Sc2Hf4Ta2C7 [P-3m1], dilute O solute
functional: DFT-r2SCAN
E_sol(O_C): -6.03 eV
enthalpy of solution of O substituting for C at the solubility limit: 0.72 eV
volume change per O atom substituting for C: -1.1 Å3

B3AsP2 [Cc]
functional: HSE06+D3
computed lowest direct bandgap: 2.59 eV
bandgap calculated with spin–orbit coupling (SOC): 1.82 eV
theoretical density: 3.95 g/cm3
energy above the convex hull of competing phases: 5 meV/atom

yttrium manganese iron oxide (YMnFeO4) [#10]
functional: DFT-r2SCAN
net spin moment: 0.00 μB/atom

gallium borate [#182], (11-23) slab
functional: DFT-r2SCAN
γ_surf: 1.09 J/m2

HfZn [R-3m]
functional: DFT-r2SCAN
net spin moment: 0.07 μB/atom

Er2RhAs2 [P63/mmc], (10-12) surface
functional: r²SCAN+rVV10
γ_surf: 1.40 J/m2

Zn3Si2P2Se4 [I-42d]
functional: DFT-HSE06
computed bandgap energy: 2.68 eV

zirconium mercury carbide (Zr4Hg4C3) [#164]
functional: DFT-r2SCAN
theoretical density: 10.30 g/cm3
cohesion energy: 4.95 eV atom⁻¹
total DOS at the Fermi energy: 0.333 per eV per atom

GdIn11Ge6Te35Se [P1]
functional: r²SCAN+rVV10
theoretical density: 5.28 g/cm3
energy above the convex hull of competing phases: 127 meV/atom
cohesion energy: 2.96 eV atom⁻¹

NaLiAl2TiSi3O12 [#4]
functional: DFT-r2SCAN
bulk modulus B0: 63 GPa

β-copper gallium oxide
functional: r²SCAN+rVV10
enthalpy of formation: -1.37 eV atom⁻¹

potassium gadolinium iodide (KGdI4) [#10]
functional: DFT-HSE06
net spin moment: 0.00 μB/atom

CsSc12Se15 [P-62m]
functional: DFT-r2SCAN
elastic shear modulus: 19 GPa
tensile modulus: 48 GPa

CdAsP [I212121]
functional: DFT-r2SCAN
theoretical density: 5.07 g/cm3
energy above the convex hull of competing phases: 30 meV/atom
cohesion energy: 2.59 eV atom⁻¹

germanium dibromide [#164]
functional: r²SCAN+D4
V/N: 29.7 Å^3/atom
experiment: GeBr2 (P21/c): volume 30.49 Å³/atom (diffraction)

Ca2MgWO6 [R3]
functional: HSE06, of the electrons alone, at long wavelengths
n_max − n_min: 0.016
index of refraction (n): 1.954

tantalum tungsten carbide (Ta5W2C5) [#139]
functional: DFT-r2SCAN
enthalpy of formation: -0.57 eV atom⁻¹

lanthanum ruthenium aluminum silicide (LaRuAl4Si2) [#123]
functional: DFT-r2SCAN
mean formation energy of a set of vacancies: 1.30 eV

plutonyl sulfate [#15]
functional: r²SCAN+rVV10
V/N: 15.2 Å^3/atom

W6PoSe5S6 [#12]
functional: r²SCAN+D4
V/N: 20.1 Å^3/atom

Sc7Ti22TaW3N33 [#8]
functional: DFT-r2SCAN
bulk modulus B0: 277 GPa

bismuth indium telluride (BiIn3Te2) [#139]
functional: r²SCAN+rVV10
net spin moment: 0.00 μB/atom

TlGeTa2Te2 [#194]
functional: r²SCAN+rVV10
V/N: 24.8 Å^3/atom

magnesium hafnium oxide (MgHf3O) [#221], (111) slab
functional: r²SCAN+rVV10
work function Φ: 4.29 eV